Task: estimate the GGA-PBEsol result for KLaS2 (R-3m).
Answer: lattice parameter along the a axis 4.242 Å, cell length c 21.66 Å, calculated density 3.574 g/cm^3 and average distance from each atom to its closest neighbor 2.966 Å
In experiments on it, a = 4.265 Å (X-ray diffraction).

Q: What does GGA-PBEsol give for MoPt2-type VPt2 (Immm, no. 71)?
A: The lattice parameter along the a axis is 2.706 Å, the unit-cell parameter b is 3.777 Å, the cell length c is 8.295 Å, the calculated density is 17.28 g/cm^3 and the average distance from each atom to its closest neighbor is 2.671 Å.
In the lab, it shows a = 2.73, b = 3.8, c = 8.323 Å (diffraction, on the paper's own axes).

Task: estimate the GGA-PBEsol result for rock-salt niobium monocarbide (Fm-3m, no. 225) (-0.8% biaxial strain in the (111) plane).
Answer: lattice parameter along the a axis 4.435 Å, calculated density 7.991 g/cm^3, average distance from each atom to its closest neighbor 2.217 Å, d_min(Nb–first shell) 2.217 Å, distance from Nb to its farthest first-shell neighbor 2.217 Å and (111) out-of-plane strain 0.583 %
Measurements on unstrained NbC (cubic, Fm-3m) find a density of 7.82 g/cm³ (298 K). Measurements on unstrained NbC (face centered cubic, Fm-3m) find a = 4.47 Å.

Task: estimate the GGA-PBEsol result for CdHgS2 (P3m1) (at 4 GPa).
Answer: lattice parameter along the a axis 4.070 Å, cell length c 6.621 Å, calculated density 6.595 g/cm^3, average distance from each atom to its closest neighbor 2.485 Å, d_min(S–first shell) 2.479 Å and distance from S to its farthest first-shell neighbor 2.501 Å

Q: What does GGA-PBEsol give for A15 trivanadium silicide (Pm-3n, no. 223)?
A: The lattice parameter along the a axis is 4.649 Å, the calculated density is 5.978 g/cm^3 and the average distance from each atom to its closest neighbor is 2.393 Å.
In experiments on it, a = 4.71 Å and the density is 5.69 g/cm³ (Cr3Si type).

Task: estimate the GGA-PBEsol result for tetragonal ordered AlAs0.5Sb0.5 (P-4m2, no. 115) (at 2 GPa).
Answer: lattice parameter along the a axis 4.147 Å, cell length c 5.866 Å, calculated density 4.125 g/cm^3, average distance from each atom to its closest neighbor 2.508 Å, d_min(Al–first shell) 2.475 Å and distance from Al to its farthest first-shell neighbor 2.608 Å

Task: estimate the GGA-PBEsol result for β-BaCu2S2.
Answer: lattice parameter along the a axis 3.839 Å, cell length c 12.39 Å, calculated density 5.972 g/cm^3, average distance from each atom to its closest neighbor 2.533 Å, d_min(Ba–first shell) 3.215 Å and distance from Ba to its farthest first-shell neighbor 3.215 Å
When it is measured, a = 3.91 Å.

Task: estimate the GGA-PBEsol result for ε-TiH2 (I4/mmm) (at 2.5 GPa).
Answer: lattice parameter along the a axis 3.164 Å, cell length c 4.104 Å, calculated density 4.032 g/cm^3, average distance from each atom to its closest neighbor 1.886 Å, d_min(H–first shell) 1.886 Å and distance from H to its farthest first-shell neighbor 2.237 Å
In the lab, TiH2 (face-centred tetragonal, I4/mmm) at ambient pressure shows a density of 3.91 g/cm³. In the lab, TiH2 (ε, face-centred tetragonal, I4/mmm) at ambient pressure shows a = 4.44 Å (face-centred tetragonal cell, cathodically formed hydride layer).